Simulation summary

Crystal, Symmetry, Case, lab value, Method, Remark, Workfunction [eV]
Na3Pb2, C2/m, "(110) surface, 15.2 Å film", -, DFT (LDA), -, 2.94
Hf3Zr2TiN6, C2/m, "(100) surface, 9.5 Å film", -, DFT-PBEsol, -, 3.16
CdMn3Te4, P-3m1, "(10-10) surface, 3.7 Å film", -, RPBE, not the ground state, 4.34
PdNi, -, "(110) film, about 9 Å thick ({100} on the underlying cubic axes), with Cu for the outermost Pd", -, DFT-PBEsol, -, 4.85
(311)-oriented Mn surface, Fm-3m, 13.6 Å slab, Mn (I-43m): work function 3.95 eV (mean of literature values), DFT (r2SCAN), doubtful, 4.47
WCrSi4, C2/m, "(100) surface, 3.8 Å film", -, DFT-PBEsol, doubtful, 4.35
(111)-oriented diamond cubic Sn surface, -, "d_slab = 18.8 Å, hydrogen termination", -, DFT-PBEsol, -, 4.48
rutile VO2, P42/mnm, "(001) surface, 4.3 Å film", VO2 (P21/c): work function 4.81 eV, DFT-PBEsol, -, 4.99
(11-20)-oriented WC-type NbN surface, -, 5.9 Å slab, NbN (phase not stated): work function 3.92 eV, DFT-PBEsol, -, 4.06
(10-10)-oriented C2 Ge1 Ta1 surface, P6_3mc, 11.3 Å slab, -, DFT-PBE, -, 4.52
Hf1 Si1, -, "(100) slab, ~14 Å thick, outermost Hf replaced by Sc", -, DFT (r2SCAN), -, 2.20
(111)-oriented Al3 Co1 surface, Pm-3m, 13.0 Å slab, -, DFT-PBEsol, -, 4.34
Al2 Rh1 Ru1, -, "(110) slab, with a thickness of about 10 Å", -, DFT (r2SCAN), -, 4.76
(010)-oriented Ge1 Ni1 Pt1 Si1 surface, P2_1/m, 3.5 Å slab, -, DFT-PBEsol, -, 4.52
(001)-oriented rock-salt TiC surface, -, 17.2 Å slab, "work function 3.8 eV ((001) face, experiment quoted from Oshima et al.)", DFT-PBE, -, 4.52
(010)-oriented Co1 Si4 Ti1 surface, Amm2, 5.2 Å slab, -, DFT (LDA), doubtful: the cell's symmetry or starting geometry may have kept it from a lower structure, 4.67
(11-20)-oriented Mo1 N1 surface, P6_3/mmc, 5.7 Å slab, Mo1 N1 (phase not stated): work function 5.33 eV (capacitor top electrode material), DFT (LDA), -, 4.69
(0001)-oriented C40 TaSi2 surface, -, 11.0 Å slab, TaSi2 (P6222): work function 4.71 eV (298 K), DFT-PBEsol, -, 4.51
(001)-oriented Ni1 S2 surface, Pnma, 8.3 Å slab, -, DFT-PBE, -, 5.08
(10-10)-oriented In3 Ni2 surface, P-3m1, 11.3 Å slab, -, DFT-PBE, -, 4.38
(110)-oriented Ag1 Se1 surface, F-43m, 10.3 Å slab, -, DFT-PBEsol, -, 5.81
PtHgPb4, I422, "(100) surface, 15.1 Å film", -, revPBE, -, 3.61
MgZr3, Pm-3m, "(111) surface, 10.2 Å film", -, DFT-PBEsol, -, 4.08
(111)-oriented Fe surface, Fm-3m, 5.9 Å slab, Fe (Im-3m): work function 4.81 eV ((111) face), DFT-PBEsol, doubtful, 5.31